First-principles data

crystal; space group; case; experiment; functional; remark; result
Sr3V2O8; R-3m; -1.5% biaxial strain in the (0001) plane; unstrained Sr3V2O8 (R-3m): band gap = 3.45 eV (powder, 295 K, UV-visible diffuse reflectance); DFT-LDA; -; calculated smallest direct gap 3.860 eV
Sn5Cd2Se3Te4; Imm2; -; -; DFT (PBEsol); -; volume 27.9 Å³ per atom
P; R-3m; 4 GPa; P (black phosphorus, Cmce) at ambient pressure: electron mass = 0.103 m_e (single crystal, cyclotron mass, field perpendicular to bc plane, 1.3-3.2 meV, cyclotron resonance); r2SCAN+D3(BJ); -; mean electron effective mass 0.26 electron masses
ordered Rb2K0.5Na0.5Bi; P-6m2; -; -; r2SCAN+D4; doubtful: the gap is so narrow that the bands may be inverted; hole mass (harmonic mean over directions) 1.271 m_e